[HSEsol] orthorhombic indium monosulfide: volume = 24 Å³ per atom [expt.: volume 23.29 Å³/atom (diffraction)]
[r²SCAN] (10-10)-oriented trigonal Sr-Pd-Sn compound Sr2PdSn6 surface (P-3m1, #164): surface energy = 0.4 J/m²